r²SCAN gives Pt4As8H (P1) (spin-paired calculation) an enthalpy of formation of -0.44 eV atom⁻¹. r²SCAN predicts that AlGe14Si (F-43m) has an enthalpy of formation of 0.03 eV atom⁻¹. r²SCAN predicts that Pb12Ti11TcO35F (P4mm) has an enthalpy of formation of -2.46 eV atom⁻¹. r²SCAN gives BaLaZn2Si2 (P-3m1) an enthalpy of formation of -0.60 eV atom⁻¹. r²SCAN gives GaVO4 (Immm) an enthalpy of formation of -2.28 eV atom⁻¹. r²SCAN+rVV10 predicts that KNaNb2Te4 (P-3m1) has an enthalpy of formation of -0.78 eV atom⁻¹. r²SCAN+rVV10 predicts that Sr2CaF6 (P-3m1) has an enthalpy of formation of -4.27 eV atom⁻¹. r²SCAN+rVV10 gives Mg4Zn4P12ON24 (Cm) an enthalpy of formation of -0.79 eV atom⁻¹. HSEsol predicts that Mg7Be15In2Te24 (P1) has an enthalpy of formation of -0.56 eV atom⁻¹. r²SCAN+rVV10 gives K8HC15O(OH)7 (P-1) an enthalpy of formation of -0.86 eV atom⁻¹. r²SCAN+rVV10 gives YBiO4 (I41/a) an enthalpy of formation of -2.27 eV atom⁻¹. r²SCAN+rVV10 predicts that Al2Te2Se (Cc) has an enthalpy of formation of -0.67 eV atom⁻¹. r²SCAN gives Ca6MgO7 (R-3m) an enthalpy of formation of -3.15 eV atom⁻¹. r²SCAN predicts that Mo3Sb2O12 (Pbcn) has an enthalpy of formation of -1.86 eV atom⁻¹. r²SCAN predicts that Hf2GaGe (Pmma) has an enthalpy of formation of -0.66 eV atom⁻¹. r²SCAN gives Ta4C3Sb2 (P-3m1) an enthalpy of formation of -0.48 eV atom⁻¹. r²SCAN predicts that FeCoSi2 (P21) has an enthalpy of formation of -0.40 eV atom⁻¹. r²SCAN predicts that Fe3CuAl4 (P4/mmm) has an enthalpy of formation of -0.23 eV atom⁻¹. Experiment gives YOF (R-3m) a formation enthalpy of -1235 kJ/mol (powder, 298 K, oxide melt drop solution calorimetry). r²SCAN predicts that tetragonal YOF has an enthalpy of formation of -4.19 eV atom⁻¹. As measured, CaCN2 (R-3m) has a formation enthalpy of -84 kcal/mol (298 K). r²SCAN+rVV10 predicts that CaCN2 (P63/mmc) has an enthalpy of formation of -1.05 eV atom⁻¹. r²SCAN predicts that LiCuSi2B12 (Pc) has an enthalpy of formation of -0.10 eV atom⁻¹. r²SCAN+rVV10 predicts that HfZr2Cl6 (Cm) has an enthalpy of formation of -1.99 eV atom⁻¹. HSE predicts that MgPt2Ga2 (P-3m1) has an enthalpy of formation of -0.81 eV atom⁻¹. r²SCAN+rVV10 gives NdNiSi (P4/nmm) an enthalpy of formation of -0.75 eV atom⁻¹. r²SCAN predicts that MgZr6O12 (R-3) has an enthalpy of formation of -3.51 eV atom⁻¹. r²SCAN predicts that Sn2GeSi (I-42d) has an enthalpy of formation of 0.09 eV atom⁻¹. r²SCAN+rVV10 gives Li2MgSnSe4 (P212121) an enthalpy of formation of -1.05 eV atom⁻¹. r²SCAN predicts that BaSc2TiReRuGe (P4/nmm) has an enthalpy of formation of -0.54 eV atom⁻¹. r²SCAN+rVV10 predicts that Na3CuSc2In2S8 (P2/m) has an enthalpy of formation of -1.44 eV atom⁻¹. r²SCAN predicts that NaSc5Ir4Ag2 (I4/mmm) has an enthalpy of formation of -0.80 eV atom⁻¹. Measurements on Na2MoO4 (Fd-3m) find a formation enthalpy of -364 kcal/mol (298 K). r²SCAN gives Na2MoO4 (P-1) an enthalpy of formation of -2.20 eV atom⁻¹. r²SCAN+rVV10 predicts that HgPo (F-43m) has an enthalpy of formation of -0.02 eV atom⁻¹.